1. CaMoO4 (calcium molybdate) in #125: r2SCAN onset of the high-absorption region (α ≥ 10/μm) 4.113 eV, reflectance (589 nm) 15.21 %, real refractive index (589 nm) 2.278, extinction coefficient at 589 nm 0.000, real refractive index (193 nm) 2.203 [observed: CaMoO4 (powellite, I41/a): refractive index = 1.97 (at 589 nm, anisotropic crystal)]
2. defect chalcopyrite manganese gallium selenide, -0.5% strain applied along the [001] axis: r2SCAN largest local magnetic moment (spin contribution) 4.383 Bohr magnetons, 50th-percentile optical transition energy 5.434 eV, strain-induced change in total energy 0.064 meV atom⁻¹, applied uniaxial stress (σ > 0 for tension) -0.165 GPa [observed: unstrained MnGa2Se4 (I-4): ordered moment = 4.8 μB (for Mn, neutron powder diffraction at 4.2 and 3 K)]